Simulation summary

| Crystal | Symmetry | expt. | Functional | Remark | Result |
|---|---|---|---|---|---|
| TiNb | Pm-3m | - | r2SCAN | - | site magnetic moment (max.) 0.92 Bohr magnetons; μ0M 0.00 T; unsigned degree of spin polarisation at EF 0.0 %; magnetic energy difference ΔE = E_other − EFM (lowest-energy other order) -38.4 meV per magnetic atom |
| Gd2Mg2Ni2Cd | Cmmm | - | r2SCAN | - | site magnetic moment (max.) 7.08 Bohr magnetons; μ0M 0.00 T; unsigned degree of spin polarisation at EF 0.0 %; magnetic energy difference ΔE = E_other − EFM (lowest-energy other order) -12 meV per magnetic atom |
| Ca26AgS27 | I4/mmm | - | r2SCAN | the magnetic order is undecided | site magnetic moment (max.) 0.25 Bohr magnetons; μ0M 0.01 T |
| Nb5Se6S4 | P-6m2 | - | PBE | - | site magnetic moment (max.) 0.11 Bohr magnetons; μ0M 0.02 T; unsigned degree of spin polarisation at EF 9 %; magnetic energy difference ΔE = E_other − EFM (lowest-energy other order) 0.0 meV per magnetic atom |
| PaTe2 | P-3m1 | - | PBEsol | the magnetic order is undecided | site magnetic moment (max.) 0.75 Bohr magnetons; μ0M 0.11 T; unsigned degree of spin polarisation at EF 99 %; magnetic energy difference ΔE = E_other − EFM (lowest-energy other order) 0.0 meV per magnetic atom |
| Heusler Co2FeGe | Fm-3m | saturation moment per atom = 1.385 μB (full-Heusler) | r2SCAN | - | site magnetic moment (max.) 3.12 Bohr magnetons; μ0M 1.51 T; unsigned degree of spin polarisation at EF 100 % |
| KZr4Se5 | P63/mmc | - | r2SCAN | - | site magnetic moment (max.) 0.11 Bohr magnetons; μ0M 0.03 T; unsigned degree of spin polarisation at EF 55 %; magnetic energy difference ΔE = E_other − EFM (lowest-energy other order) 1 meV per magnetic atom |
| MnClF | P3m1 | - | r²SCAN+rVV10 | - | site magnetic moment (max.) 4.23 Bohr magnetons; μ0M 0.00 T; magnetic energy difference ΔE = E_other − EFM (lowest-energy other order) -0.9 meV per magnetic atom |
| Ca4RhAu15Pb4 | R3m | - | r2SCAN | the magnetic order is undecided | site magnetic moment (max.) 0.23 Bohr magnetons; μ0M 0.01 T; unsigned degree of spin polarisation at EF 5 %; magnetic energy difference ΔE = E_other − EFM (lowest-energy other order) 3 meV per magnetic atom |
| Cs2Ba6Pd | P-3m1 | - | r²SCAN+rVV10 | - | site magnetic moment (max.) 0.08 Bohr magnetons; μ0M 0.02 T; magnetic energy difference ΔE = E_other − EFM (lowest-energy other order) 82 meV per magnetic atom |
| MnGa4 | Im-3m | ordered moment = 0.8 μB (for Mn, at 1.5 K, by neutron powder diffraction, on a polycrystal) | r2SCAN | - | site magnetic moment (max.) 1.90 Bohr magnetons; μ0M 0.00 T; unsigned degree of spin polarisation at EF 0.0 %; magnetic energy difference ΔE = E_other − EFM (lowest-energy other order) -148 meV per magnetic atom |
| B2 NbRu | - | - | r2SCAN | - | site magnetic moment (max.) 0.43 Bohr magnetons; μ0M 0.18 T; unsigned degree of spin polarisation at EF 50 %; magnetic energy difference ΔE = E_other − EFM (lowest-energy other order) 17 meV per magnetic atom |
| ZrMnP | Pnma | saturation moment per atom = 0.6333 μB (orthorhombic TiNiSi-type, single crystal, 50 K, magnetometry) | r2SCAN | the magnetic order is undecided | site magnetic moment (max.) 2.49 Bohr magnetons; μ0M 0.55 T; unsigned degree of spin polarisation at EF 29 %; magnetic energy difference ΔE = E_other − EFM (lowest-energy other order) 3 meV per magnetic atom |
| LiScSb | F-43m | - | r2SCAN | - | site magnetic moment (max.) 0.25 Bohr magnetons; μ0M 0.00 T; unsigned degree of spin polarisation at EF 0.0 %; magnetic energy difference ΔE = E_other − EFM (lowest-energy other order) -4 meV per magnetic atom |
| Na2Eu2Ir | P-3m1 | - | r²SCAN+rVV10 | the magnetic order is undecided | site magnetic moment (max.) 6.69 Bohr magnetons; μ0M 0.00 T; unsigned degree of spin polarisation at EF 0.0 %; magnetic energy difference ΔE = E_other − EFM (lowest-energy other order) -3 meV per magnetic atom |
| Ra3CoScO6 | I4mm | - | r2SCAN | - | site magnetic moment (max.) 2.58 Bohr magnetons; μ0M 0.00 T |